rev-vdW-DF2 predicts that trigonal ordered W0.5Mo0.5STe (space group No. 156) (+1.6% uniaxial deformation along [1-100], cell otherwise fixed) has a calculated band gap of 0.16 eV. PBE predicts that IrPtO4 (space group Pmmm) (-1.5% biaxial strain in the (001) plane) has a calculated band gap of 0.00 eV. HSE06@PBE predicts that rhombohedral ordered Sn0.5Ge0.5Te (space group No. 160) (remark: doubtful) has a calculated band gap of 0.73 eV. LDA gives a sheet of GeS (+1.6% uniaxial strain in its plane, at right angles to a shortest lattice vector, other dimensions held) a calculated band gap of 1.30 eV. HSE06+D3(BJ) predicts that monoclinic ordered Mg2Hf0.5Ti0.5O4 (space group No. 12) has a calculated band gap of 4.67 eV. PBE gives orthorhombic Sc2InYN4 (space group No. 65) a calculated band gap of 0.78 eV. HSE06@PBE predicts that orthorhombic InAl2P3 (space group No. 25) (-3.6% biaxial (010) strain at constant perpendicular cell length) has a calculated band gap of 1.86 eV. PBE predicts that fluorite magnesium fluoride (space group No. 225) has a calculated band gap of 6.20 eV. In the lab, MgF2 (P42/mnm) shows a band gap of 12.0 eV. rev-vdW-DF2 gives W3MoS8 (space group P-6m2) (-2.25% biaxial strain in the (0001) plane) a calculated band gap of 0.85 eV. In the lab, Mo0.25W0.75S2 (alloy, P63/mmc) shows a band gap of 2.27 eV (1 layer, 300 K, scanning tunnelling spectroscopy). PBE+D3(BJ) gives VW3S4Se4 (space group P3m1) a calculated band gap of 0.00 eV. HSE06@PBE predicts that tetragonal perovskite strontium stannate (at a pressure of 7.5 GPa) has a calculated band gap of 3.60 eV. When SrSnO3 (Pnma) at ambient pressure is measured, the band gap is 4.16 eV. HSE06@PBE predicts that orthorhombic ordered Ge0.5Si0.5O2 (space group No. 65) (+3% shear deformation between [001] and [010]) has a calculated band gap of 4.61 eV.